First-principles data

We ran r2SCAN meta-GGA on CdI3 (space group C2, No. 5) and found that its lattice parameter a is 13.12 angstrom, its b-axis length is 6.922 angstrom and its c-axis lattice parameter is 9.382 angstrom.

We ran HSE06+D3(BJ) on an In atom occupying a Mo lattice site (In_Mo) (site 3 of 3) in TiMo3S5Se3 (space group Cm, No. 8) (substituted fraction x = 1/6) and found that its substitution energy is 3.65 eV.

We ran HSE06 hybrid DFT on a Ga atom occupying a Ge lattice site (Ga_Ge) in SrRuFeGe2 (space group I-4m2, No. 119) (with 10% gallium) and found that its average DOS within approximately ±0.4 eV of the Fermi level is 0.276 states/eV per atom, its spin polarisation in the vicinity of the Fermi level is 15.11 %, its cell spin magnetic moment is 13.16 μB and its maximum local spin moment is 3.071 μB.

We ran vdW-DF3-opt2 on the (110) surface of Ti2FePtSb2 (space group I-42d, No. 122) (4.3 Å thick) (remark: doubtful: it includes the strain energy of another functional's geometry) and found that its surface formation energy is 1.65 J m-2.

We ran DFT-LDA on a neutral Ga antisite on the Zr site (Ga_Zr) (site 1 of 2) in Zr6GaAl (space group P-6m2, No. 187) (periodic cell with 48 atoms) and found that its average DOS within approximately ±0.4 eV of the Fermi level is 0.913 states/eV per atom.

When a neutral Hf antisite on the Zr site (Hf_Zr) in HfZrRuRh (space group F-43m, No. 216) (periodic cell with 32 atoms) is calculated with r2SCAN meta-GGA, the mean outward displacement of first-shell atoms from the defect site is -0.018 angstrom and the greatest distance moved by any host atom is 0.028 angstrom.

When Ba2N (dibarium nitride) (space group R-3m, No. 166) is calculated with PET-MAD-S 1.6 (machine-learned potential), the ΔH_f is -0.62 eV/atom.

When the (001) surface of Nb2Mo (space group I4/mmm, No. 139) (14.6 Å thick) is calculated with r2SCAN meta-GGA, the work function is 3.78 eV.

We ran MS-PBEl on VPd5 (space group Cmmm, No. 65) and found that its average DOS within approximately ±0.2 eV of the Fermi level is 1.023 states/eV per atom, its spin polarisation in the vicinity of the Fermi level is 37.82 % and its maximum local spin moment is 1.503 μB.

We ran HSE06 hybrid DFT on a Sb atom occupying a Cd lattice site (Sb_Cd) in wurtz-stannite Ag2CdSiS4 (substituted fraction x = 1/4) and found that its computed largest gap near E_F is 1.262 eV, its computed electronic gap between occupied and empty levels is 1.262 eV, its cell spin magnetic moment is 1 μB and its maximum local spin moment is 0.319 μB. In experiments on undoped Ag2CdSiS4 (Pmn21), the band gap is 2.56 eV (powder, diffuse reflectance).

We ran r²SCAN+SOC on the (100) surface of Hf2PtGa2 (space group C2/m, No. 12) (9.0 Å thick) and found that its average DOS within approximately ±0.2 eV of the Fermi level is 0.688 states/eV per atom.

We ran DFT (PBEsol) on the (11-20) surface of Al4PAs3 (space group P3m1) (6.0 Å film) and found that its surface formation energy is 0.82 J m-2.